First-principles data

At the r2SCANh level, Sn substituting for Ge in Cs2GeF6 (Fm-3m) (1 in 4) shows a calculated largest E$_g$ near the Fermi energy of 7.932 eV and a calculated electronic gap between occupied and empty levels of 7.932 eV.

According to HSE06, Mg2C (Fm-3m) has a calculated largest E$_g$ near the Fermi energy of 1.410 eV and a calculated electronic gap between occupied and empty levels of 1.410 eV.

At the HSE06 level, orthorhombic ScGa$_2$AlN$_4$ (Cmmm) shows a calculated largest E$_g$ near the Fermi energy of 1.648 eV and a calculated electronic gap between occupied and empty levels of 1.648 eV.

At the r2SCANh level, a neutral In monovacancy in rhombohedral Mg$_2$InVO$_6$ (R3) (calculated in a cell of 40 atoms) (remark: doubtful) shows a calculated largest E$_g$ near the Fermi energy of 1.635 eV and a calculated electronic gap between occupied and empty levels of 1.635 eV.

At the AM05 level, triclinic Ag$_8$In$_4$B$_4$PSe$_{15}$ (P1) shows a calculated largest E$_g$ near the Fermi energy of 0.464 eV and a calculated electronic gap between occupied and empty levels of 0.000 eV.

According to WC, S on the P site (site 5 of 8) in monoclinic In$_7$GaP$_8$ (Cm) (1 of 16 replaced) has a calculated largest E$_g$ near the Fermi energy of 0.271 eV and a calculated electronic gap between occupied and empty levels of 0.000 eV.

According to GW (G₀W₀@PBE), a neutral S monovacancy (site 3 of 3) in rhombohedral Pb$_7$S$_5$Se$_2$ (R$\bar{3}$m) (calculated in a cell of 42 atoms) has a calculated largest E$_g$ near the Fermi energy of 0.515 eV and a calculated electronic gap between occupied and empty levels of 0.515 eV.

According to MS0, Pb on the Na site (site 1 of 2) in tetragonal Na$_2$MgSnSe$_4$ (I$\bar{4}$) (1 of 8 replaced) has a calculated largest E$_g$ near the Fermi energy of 1.627 eV and a calculated electronic gap between occupied and empty levels of 0.000 eV.

According to HSE06, Ni substituting for Si in MgCu2SiS4 (Pmn21) (1 in 4) has a calculated largest E$_g$ near the Fermi energy of 1.770 eV, a calculated electronic gap between occupied and empty levels of 0.000 eV, a total spin moment m$_s$ of the cell of 2 Bohr magnetons and a largest on-site spin moment of 1.556 Bohr magnetons. When undoped MgCu2SiS4 (orthorhombic, Pmn21) is measured, the band gap is 3.2 eV.

According to CAM-B3LYP, As on the Te site (site 2 of 3) in monoclinic Cd$_4$HgSe$_2$Te$_3$ (Cm) (1 of 9 replaced) has a calculated largest E$_g$ near the Fermi energy of 0.919 eV and a calculated electronic gap between occupied and empty levels of 0.000 eV.

At the DD-RSH-CAM level, a neutral Al-on-Cr antisite defect (site 2 of 2) in rhombohedral ScCr$_2$AlS$_6$ (R3) (calculated in a cell of 30 atoms) shows a calculated largest E$_g$ near the Fermi energy of 1.931 eV, a calculated electronic gap between occupied and empty levels of 1.931 eV, a total spin moment m$_s$ of the cell of 15 Bohr magnetons and a largest on-site spin moment of 3.046 Bohr magnetons.

According to r2SCAN+rVV10, Cu substituting for V in zircon-type ScVO4 (I41/amd) (1 in 8) has a calculated largest E$_g$ near the Fermi energy of 2.344 eV and a calculated electronic gap between occupied and empty levels of 0.593 eV. When undoped ScVO4 (I41/amd) is measured, the optical gap is 3.49 eV (77 K, lowest band of the luminescence excitation spectrum).